Simulation summary

We ran LDA+U on La$_{3}$Tl [Pm$\bar{3}$m] and found that its mean density of states in a window of roughly ±0.2 eV centred on E$_{F}$ is 1.341 states/eV per atom and its mean Fermi velocity ⟨v$_{F}$⟩ is 3.097 10⁵ m/s.
When wurtzite GaAs (-2.4% strain along [1$\bar{1}$00], no Poisson relaxation) is calculated with GFN1-xTB (tight binding), the total energy per atom referenced to zero strain is 4.354 meV atom⁻¹ and the applied uniaxial stress (σ > 0 for tension) is -2.498 GPa.
We ran r²SCAN on cubic SrF$_{2}$ [Fm$\bar{3}$m] (biaxially strained by -0.5% in the (110) plane) and found that its total energy per atom referenced to zero strain is 0.325 meV atom⁻¹ and its mean in-plane stress σ$_{∥}$ (positive = tensile) is -0.652 GPa.
We ran B3LYP on HfTi2O6 [C2] and found that its computed electronic band gap is 5.72 eV.
When Na$_{2}$SnCSiO$_{7}$ [P2$_{1}$/m] is calculated with r²SCAN, the computed electronic band gap is 3.90 eV.
When ordered In$_{0.5}$Ga$_{0.5}$S [P$\bar{6}$m2] (biaxially strained by +4.5% in the (0001) plane) is calculated with PBE+D3(BJ), the a-axis lattice constant is 3.895 Å, the lattice parameter c is 15.39 Å, the calculated density is 4.086 g/cm³, the mean NN distance is 2.486 Å, the minimum distance from In to its nearest neighbors is 2.536 Å and the largest In–ligand distance in the first coordination shell is 2.797 Å.
When Pb$_{2}$SnSe$_{2}$Te [Imm2] is calculated with GGA-PBEsol, the formation energy per atom is -0.43 eV per atom.
We ran r²SCAN on B2 RuTi [Pm$\bar{3}$m] and found that its average volume per atom is 14.5 Å³ per atom. Experimentally, it has a volume of 14.42 Å³/atom (diffraction).
We ran PET-OMAD-S (machine-learned potential) on Cs4Si3Se3 [Fmm2] and found that its lowest q = 0 optical phonon frequency ν$_{opt}$ (minus sign if imaginary) is -33.78 cm^-1.
We ran r²SCAN on LiBaF3 [Pm-3m] and found that its computed E$_{g}$^dir is 7.324 eV. Experimentally, LiBaF3 (Pm-3m) has a band gap of 9.8 eV.
We ran PET-OMAD-S (machine-learned potential) on Pd3PtAl3Ge [R3] (+0.8% biaxial strain in the (0001) plane) and found that its total energy per atom referenced to zero strain is 1.372 meV atom⁻¹ and its mean in-plane stress σ$_{∥}$ (positive = tensile) is 1.889 GPa.
We ran SCAN on ordered PbZr$_{0.5}$Ti$_{0.5}$O$_{3}$ [P4mm] (remark: doubtful: it includes the strain energy of another functional's geometry) and found that its formation energy per atom is -2.70 eV per atom.
When ordered PdIrGe$_{0.5}$Si$_{0.5}$ [P$\bar{6}$m2] is calculated with GGA-PBEsol, the formation energy per atom is -0.23 eV per atom.
When ordered NiGe$_{0.25}$Si$_{0.75}$ [Pm] (pressure: 16 GPa) is calculated with PET-OMat-S (machine-learned potential) (remark: doubtful: it relaxed to a cell whose proportions differ from the given one's by over 8%), the average volume per atom is 11.5 Å³ per atom.
We ran MACE-MPA-0 (machine-learned potential) on La$_{4}$Zr$_{3}$O$_{12}$ [R$\bar{3}$] and found that its G$_{VRH}$ is 66.95 GPa, its VRH Young's modulus is 172.5 GPa, its elastic constant C$_{11}$ is 277.8 GPa, its elastic constant C$_{12}$ is 132.6 GPa, its elastic constant C$_{13}$ is 86.69 GPa and its elastic constant C$_{33}$ is 145.2 GPa.
We ran r²SCAN on Cs$_{2}$ZrBr$_{3}$I$_{3}$ [R3m] (biaxially strained by +3% in the (0001) plane) and found that its average volume per atom is 43.9 Å³ per atom.
When BaCaNb2O6 [Amm2] (on the lattice of BaCaTi2O6) is calculated with GGA-PBE, the mean NN distance is 2.127 Å and the mean Nb-site bond distance (CN = 6) is 1.991 Å.
When YGaAlN$_{3}$ [Imm2] is calculated with RPBE, the computed electronic band gap is 1.24 eV.
When Ba$_{2}$AlTaO$_{6}$ [P4/mmm] is calculated with LAK, the computed electronic band gap is 1.43 eV.
When PbCu$_{2}$ [I4/mmm] is calculated with EAM (force field), the K$_{0}$ is 84 GPa.
When LiCr$_{3}$O$_{8}$ [Pnnm] is calculated with r²SCAN (remark: not the ground state), the magnetic moment per atom is 0.25 μB per atom.
We ran LDA on ordered Ba$_{0.5}$Sr$_{0.5}$ZrO$_{3}$ [Cmmm] (remark: doubtful: it includes the strain energy of another functional's geometry) and found that its formation energy per atom is -3.65 eV per atom.
When ordered In$_{0.5}$Ga$_{0.25}$Al$_{0.25}$P [P3m1] (P3m1 ordered phase, 30% dissimilar pairs) is calculated with PET-OMAD-S (machine-learned potential), the ΔE relative to the P3m1 ordered structure (20% unlike pairs) is -0.855 meV atom⁻¹.
We ran LDA on a sheet of CrSbS3 (+1.2% biaxial strain in its plane) and found that its magnetic moment per atom is 0.58 μB per atom.